Relaxed structures from a DFT study of interstitial Au in AlF3 (R-3c)

They can include metastable forms and reference structures, such as a clean host or a free molecule. Learned potentials proposed many of the starting structures, and made any amorphous part.

A periodic cell (Al16AuF48, atomic moments summing to 0.7 μB), relaxed in r2SCAN:
65
Lattice="-4.884 -8.4593 0 -9.768 0 0 -4.884 -2.8198 -8.323" pbc="T T T"
Al -12.163 -7.013 -8.285
Al -7.381 -7.026 -8.286
Al -9.759 -2.879 -8.287
Al -4.884 -2.818 -8.299
F -9.345 -9.866 -7.271
F -8.798 -7.384 -7.271
F -11.765 -5.611 -7.264
F -13.639 -3.89 -7.271
F -8.742 -3.923 -7.267
F -6.317 -3.16 -7.269
F -14.239 -9.953 -7.171
F -16.151 -8.068 -7.171
F -11.193 -8.095 -7.219
F -13.563 -7.354 -7.168
F -6.928 -5.646 -7.216
F -11.183 -3.182 -7.223
Al -14.652 -8.46 -6.213
Al -9.768 -8.467 -6.218
Al -12.217 -4.225 -6.217
Al -7.318 -4.225 -6.216
F -10.764 -9.555 -5.193
F -15.674 -9.527 -5.197
F -13.222 -8.811 -5.189
F -8.335 -8.795 -5.192
F -10.181 -7.053 -5.194
F -15.062 -7.046 -5.189
F -13.22 -5.301 -5.192
F -8.335 -5.286 -5.187
F -10.787 -4.575 -5.192
F -5.88 -4.544 -5.19
F -12.661 -2.819 -5.192
F -7.752 -2.819 -5.191
Al -9.769 -5.639 -4.17
Al -4.884 -5.631 -4.165
Al -7.318 -1.414 -4.166
Al -2.45 -1.413 -4.167
F -11.814 -8.453 -3.165
F -8.682 -6.742 -3.211
F -11.271 -6.031 -3.215
F -6.305 -6.002 -3.158
F -9.358 -4.145 -3.211
F -11.182 -2.461 -3.166
F -6.881 -8.487 -3.118
F -13.677 -6.714 -3.117
F -4.462 -4.232 -3.112
F -6.318 -2.478 -3.112
F -8.742 -1.712 -3.112
F -3.872 -1.747 -3.112
Al -12.264 -7.072 -2.097
Al -7.279 -7.085 -2.097
Al -9.761 -2.759 -2.096
Al -4.884 -2.819 -2.083
F -13.275 -8.112 -1.053
F -5.871 -7.441 -1.057
F -10.156 -1.36 -1.057
F -8.326 -8.137 -1.031
F -10.964 -7.712 -1.031
F -12.649 -5.639 -1.03
Au -9.77 -5.638 -1.031
F -7.379 -5.638 -1.03
F -5.874 -3.838 -1.007
F -10.963 -3.566 -1.028
F -3.511 -3.166 -1.003
F -8.329 -3.143 -1.028
F -5.272 -1.458 -1.002
